Compound & Symmetry & Method & Remark & Result & experimental value \\
\hline
Cl$_4$Cs$_2$GeI$_2$ & I4/mmm, No. 139 & r2SCAN+rVV10 & - & volume per atom 32.9 Å3/atom & - \\
Ni$_2$O$_5$Sr & C2/c, No. 15 & r2SCAN & - & volume per atom 12.0 Å3/atom & - \\
CCl$_2$La$_2$ & P-3m1, No. 164 & r2SCAN+D4 & - & heat of formation -1.68 eV atom⁻¹ & - \\
CNb & P-6m2, No. 187 & r2SCAN & - & K$_0$ 277 GPa & CNb (Fm-3m): bulk modulus 300 GPa (ultrasonic) \\
K5Ni2O6 & Cm & r2SCAN & - & crystallographic density D$_x$ 2.89 g/cm³; energy relative to competing phases 21 meV per atom; cohesive energy of the solid 3.67 eV atom⁻¹ & - \\
Cu2ZnPdO4 & C2/c & r2SCAN & - & magnetic moment 0.00 μB/atom & - \\
O$_4$SiTi & F-43m, No. 216 & HSE06 & - & calculated E$_g$ 5.94 eV & - \\
CsNO2 & Amm2 & r2SCAN+rVV10 & - & calculated minimum vertical gap between the valence and conduction bands 2.94 eV & - \\
Br$_3$IZr$_2$ & P2$_1$/m, No. 11 & r2SCAN+rVV10 & - & magnetic moment 0.00 μB/atom & - \\
Li3TaO4 & Pmn21 & PBE & - & crystallographic density D$_x$ 4.74 g/cm³; cohesive energy of the solid 5.68 eV atom⁻¹ & - \\
FrVOF3 & P4bm & r2SCAN+rVV10 & - & magnetic moment 0.00 μB/atom & - \\
CsRb2PdF5 & P4/mbm & r2SCAN+rVV10 & - & calculated E$_g$ 2.81 eV & - \\
Cs2CuFeF6 & Fm-3m & r2SCAN+U & - & crystallographic density D$_x$ 5.25 g/cm³ & - \\
Bi$_2$O$_6$Sr & P-31m, No. 162 & G0W0@r2SCAN, before the exciton & - & calculated G₀W₀ quasiparticle gap (excitonic effects neglected) 3.12 eV & - \\
CaCu$_2$O$_2$ & I-42d, No. 122 & r2SCAN & - & volume per atom 15.2 Å3/atom & - \\
As$_2$FeLa & P2$_1$/m, No. 11 & r2SCAN & the magnetic order is undecided & highest magnetic moment on any atom 3.02 Bohr magnetons; spontaneous magnetization 0.42 T; spin polarization ratio at the Fermi energy (absolute value) 51 %; energy of the lowest non-ferromagnetic order relative to the ferromagnetic state 1 meV per magnetic atom & - \\
Ni$_3$PtZn$_4$ & I4/mmm, No. 139 & r2SCAN & - & volume per atom 12.3 Å3/atom & - \\
Ac$_2$N$_2$O$_2$Ti & I4/mmm, No. 139 & r2SCANh & - & volume per atom 15.0 Å3/atom & - \\
Ba$_2$BiInS$_5$ & Cmc2$_1$, No. 36 & HSE06 & - & calculated E$_g$ 2.28 eV & band gap 1.55 eV (UV-vis-NIR optical absorption) \\
Cl$_6$Cs$_2$Th & P-3m1, No. 164 & DD-r2SCANH with spin-orbit coupling & - & calculated E$_g$ 8.33 eV & - \\
B$_2$CaO$_6$V & P-1, No. 2 & r2SCAN, from the elastic constants & - & longitudinal sound velocity v$_l$ (polycrystalline average) 7.90 km/s; polycrystalline transverse sound velocity 4.16 km/s; elastic Debye temperature 615 K & - \\
AlPb$_{2}$Cl$_{7}$ & Pmn2$_{1}$, orthorhombic & r2SCAN+rVV10 & - & heat of formation -1.60 eV atom⁻¹ & - \\
Zr3Os3Si2B & P-62m & r2SCAN & - & volume per atom 15.0 Å3/atom & - \\
Cl$_4$Li$_2$V & Cmmm, No. 65 & PBE & - & magnetic moment 0.00 μB/atom & - \\